First-principles data

## cubic boron monoarsenide
LDA results
calculated bandgap: 1.11 eV
experiment: band gap = 1.82 eV (zincblende)

## WV (Fd-3m, No. 227), same cell size and shape as TaW
optPBE-vdW results
calculated bandgap: 0.00 eV

## Cd5Mg2STe6 (R3m, No. 160), (0001) in-plane biaxial strain of -1.2%
r2SCAN+SOC results
calculated bandgap: 0.61 eV

## Sr2IrZn (Cm)
HISS results
calculated bandgap: 0.00 eV

## RbKCaPbO4 (P2/m)
optB88-vdW results
calculated bandgap: 0.62 eV

## Pb3CdS3Se (R3m, No. 160)
HSE06 results
calculated bandgap: 1.07 eV

## ordered CuAl0.5In0.5W2O8 (C2, No. 5)
HSEsol results
calculated bandgap: 2.17 eV

## alpha-elemental boron, +2.25% strain along the [11-20] axis, no transverse cell relaxation
optB88-vdW results
calculated bandgap: 1.76 eV
experiment: unstrained B (β, R-3m): band gap = 1.5 eV (300 K)

## In4NPAs2 (P3m1), +3% biaxial strain in the (10-10) plane
r2SCAN+SOC results
calculated bandgap: 0.00 eV

## Rh5Ti (Cmmm, No. 65), [001] axis strained uniaxially by +1%
HISS results
calculated bandgap: 0.00 eV

## rhombohedral sulphur (R-3, No. 148), under 1 GPa pressure
HSE06+D3 results
calculated bandgap: 3.23 eV
experiment: S (native sulfur, Fddd) at ambient pressure: band gap = 2.6 eV (approximate)

## PbGaAlO4 (P4/nbm)
B3LYP results
calculated bandgap: 4.05 eV

## ordered LiMgSb0.5As0.5 (P4mm, No. 99)
PBEsol+D3 results
calculated bandgap: 0.65 eV

## Pb2SnCGe2 (I-4m2, No. 119), +5.4% shear deformation between [001] and [110]
OFR2 results
calculated bandgap: 0.00 eV

## MgMnSn (P4/nmm)
HSE06 results
calculated bandgap: 0.00 eV

## AlBN2 (P3m1, No. 156)
EV93 results
calculated bandgap: 4.68 eV

## BiNaSe2 (R-3m, No. 166)
LC-ωPBE results
calculated bandgap: 5.89 eV

## rhombohedral aluminium carbide, [11-20] axis strained uniaxially by +2%
evGW0@r2SCAN results
calculated bandgap: 1.89 eV
experiment: unstrained Al4C3 (R-3m): band gap = 3.0 eV (approximate value)

## PdAuPtSn2 (P3m1)
BLYP results
calculated bandgap: 0.00 eV

## PdHfHg (P4/nmm, No. 129)
rMS-RPBEl results
calculated bandgap: 0.00 eV

## GaRu2Ti3 (P4/mmm, No. 123)
r²SCAN results
calculated bandgap: 0.00 eV

## tetraindium tritelluride (In4Te3) (R-3m, No. 166), same cell size and shape as Bi4Te3
HSE06 results
calculated bandgap: 0.00 eV
experiment: unstrained In4Te3 (In4Se3 type, orthorhombic, Pnnm): band gap = 0.48 eV (direct)

## wurtzite zinc(II) sulfide (P6_3mc, No. 186), [11-20] axis strained uniaxially by -1.2%
M06-SX results
calculated bandgap: 3.55 eV
experiment: unstrained ZnS (2H, P63mc): band gap = 3.91 eV (2 K, gap at Gamma)

## As2SiO5 (Cmc21)
PBEsol results
calculated bandgap: 3.32 eV

## GaRhRuGe (F-43m, No. 216), same cell size and shape as RuCoGaGe
HSE12s results
calculated bandgap: 0.00 eV

## AgYO2 (P6_3/mmc, No. 194), under 16 GPa pressure
SOGGA11-X results
calculated bandgap: 6.17 eV

## SnSTe (F-43m, No. 216)
HSE06 results
remark: doubtful
calculated bandgap: 0.30 eV

## HgPtS2 (P3m1, No. 156)
r2SCANh results
calculated bandgap: 1.25 eV

## AlAuTe2 (I-42d, No. 122)
HSE06 results
calculated bandgap: 1.15 eV

## dimagnesium silicate (Mg2SiO4) (I-42d, No. 122)
DD-r2SCANH results
calculated bandgap: 8.71 eV
experiment: Mg2SiO4 (Pnma): optical gap = 8.4 eV (optical absorption and reflectivity)

## MoRuCoSi3 (Pmm2)
PBEsol results
calculated bandgap: 0.00 eV

## CoZr2Si2 (C2/m, No. 12), [100] axis strained uniaxially by -3%
r2SCAN+SOC results
calculated bandgap: 0.00 eV